DFT results

Calculations on calcium thioaluminate (Pnma) with r²SCAN yield a volume per atom of 21.6 Å3/atom.

Calculations on LaNiRhSnAs (P4/nmm) with r²SCAN yield an average Bader volume per La atom of 21.4 Å³, an average Bader volume per Ni atom of 13.9 Å³, an average Bader volume per Rh atom of 21.1 Å³, an average Bader volume per Sn atom of 21.5 Å³ and an average Bader volume per As atom of 19.4 Å³.

With r²SCAN, we obtain for Fe3Co (I4/mmm) (remark: metallic, and in good metals electrons carry most of the heat) a Pugh's ductility index (B/G) of 1.92, a P-wave velocity V_P of 6.41 km/s, a v_t of 3.56 km/s, a mean sound speed of 3.96 km/s, a Debye characteristic temperature of 523 K and a κ_L,min of 1.5 W/mK.

With r²SCAN, we obtain for LaCu2Al3 (Cmcm) a Drude plasma energy ħΩ_p of 2.32 eV, a Fermi-surface rms average of v_F of 3.48 ×10⁵ m/s, a λ × ρ_0 of 34.6 ×10⁻¹⁶ Ω m², a minimum plasma energy ħω_p of 2.00 eV, a maximum plasma energy ħω_p of 2.78 eV and a ρλ product along the best axis of 24.9 ×10⁻¹⁶ Ω m².

Calculations on ThGa2 (P6/mmm) with r²SCAN yield an E_form of -0.73 eV per atom. When ThGa2 (I41/amd) is measured, the formation enthalpy is -165.3 kJ/mol (298.15 K, high-temperature gallium solution calorimetry).

Calculations on Ba6SbP3 (P21/m) with r2SCAN+rVV10 shifted to the HSE06 gap yield a theoretical offset of the absorption onset above the band gap of 0.05 eV, a threshold energy for direct absorption of 10 per micrometer of 2.12 eV, an absorption coefficient at 589 nm from direct transitions of 9.9 per μm and a photovoltaic efficiency limit of a 0.5 μm film from direct optical transitions of 29.6 %.

Calculations on Bi4O5I2 (P2_1) with r²SCAN yield an E_form of -1.20 eV per atom.

With r²SCAN, we obtain for Sc8MgC5 (C2/m) a colour parameter L* of 69, a CIELAB a* of 0.00, a colour coordinate b* of 2 and a CIELAB chroma of 2.

Calculations on MgSc2Ta3N6 (C2/m) with r²SCAN yield a width of the photon-energy range with hyperbolic dispersion of 0.31 eV and an average imaginary part of the interband relative permittivity (800–2500 nm) of 29.

With r²SCAN, we obtain for LaIrCuGa5 (Imm2) a modulus of rigidity of 42.8 GPa, a modulus of elasticity of 112 GPa, a Poisson's ratio of 0.31, a mass density of 8.60 g/cm3, a bulk modulus under hydrostatic loading of 97.3 GPa and a universal anisotropy index A^U of 0.23.

Calculations on CaCrF5 (Immm) with r2SCAN+U yield an E_hull of 23 meV/atom and a mass density of 3.06 g/cm3.

With r²SCAN, we obtain for Sc12Co6Ag (Im-3) a number of electrons in occupied 3d states per Sc atom of 1.9, an occupied Sc 3d band center relative to the Fermi level of -1.44 eV, a number of electrons in occupied 3d states per Co atom of 8.0, an occupied Co 3d band center relative to the Fermi level of -1.92 eV, a number of electrons in occupied 4d states per Ag atom of 9.7 and an occupied Ag 4d band center relative to the Fermi level of -5.04 eV.

Calculations on C10H10N2O (P-1) with r2SCAN+SOC yield a spin splitting ΔE_VB of 0.00 meV, a k-linear spin-splitting coefficient of the valence band of 0.00 eV Å, a conduction-electron spin splitting of 0.00 meV and a conduction band spin splitting parameter α_c of 0.00 eV Å.

With r²SCAN, we obtain for Ba2SrZn9 (R-3m) a magnitude of C_Q(Sr) of 63.5 MHz and a highest nuclear quadrupole resonance frequency of strontium of 10.6 MHz.

Calculations on Tl4SClF (P2_1/m) with r2SCAN+rVV10 yield a number of electrons in occupied 3p states per Cl atom of 5.4, a centroid of the occupied Cl 3p PDOS (E_VBM = 0) of -2.92 eV, a number of electrons in occupied 2p states per F atom of 5.6 and a centroid of the occupied F 2p PDOS (E_VBM = 0) of -4.70 eV.

With HSE06, we obtain for AgCrO4 (Cmcm) a max abs(m) in Ag atomic spheres of 0.47 μ_B.